Calculated properties

According to optB86b-vdW, Mn3RuGe4 (space group R3) (under 4 GPa) has a density of states N(E) averaged over approximately E_F ± 0.2 eV of 0.577 states/eV per atom, a spin polarization near the Fermi level of -18.69 % and a maximum atom-resolved spin moment of 2.299 μ_B. At the r2SCAN level, Zn4S3Se (space group Pm) (under uniaxial strain of +1.5% in the [001] direction, other dimensions fixed) shows an electron band mass of 0.18 m₀. At the LAK level, H2PbCo2As2O10 (space group C2/m) shows a computed band-gap energy of 1.59 eV. At the revTPSS level, SbNb2BiO10 (space group Pm) (remark: doubtful: it includes the strain energy of another functional's geometry) shows a formation enthalpy of -1.65 eV per atom. According to HSE06@PBE, Mo2SeTe3 (space group P-6m2) (ε_biax = -3% in the (0001) plane) has a computed band-gap energy of 0.62 eV. According to LDA, HFeSe2 (space group Pnnm) has a calculated density of 6.709 g/cm³, an average nearest-neighbour interatomic distance of 1.861 angstrom, a unit-cell edge length a of 5.173 angstrom, a b lattice parameter of 5.742 angstrom, a length of lattice vector c of 3.579 angstrom and an average distance from the Se site to its first coordination shell of 1.699 angstrom. At the LAK level, L10 NiFe (space group P4/mmm) (-1.5% [001] uniaxial strain) shows a magnetic moment per atom of 1.81 μB/atom. In experiments on unstrained NiFe (alloy, Fm-3m), the saturation moment per atom is 1.64 μB (magnetic induction). At the PBE+U level, Sr3NbV2O9 (space group P1) shows a magnetic moment per atom of 0.20 μB/atom. At the HSE06 level, SiBr4 (space group P2_1/c) (+1.5% [001] uniaxial strain) shows a computed minimum direct band gap of 5.392 eV. At the GW (G0W0@PBE) level, GeSi2 (space group P-3m1) (ε_biax = +2.4% in the (0001) plane) shows a computed band-gap energy of 0.75 eV. At the PET-OMat-S+D3(BJ) (machine-learned potential) level, Cd2SeTe (space group R3m) (biaxially strained by +2.4% in the (0001) plane, cell otherwise fixed) (remark: without LO-TO splitting) shows an ω_max(Γ) of 164 1/cm. At the PBE level, Ir2Pd (space group I4/mmm) shows a minimum optical phonon frequency ω_min at the Γ point (imaginary modes negative) of 118.5 1/cm.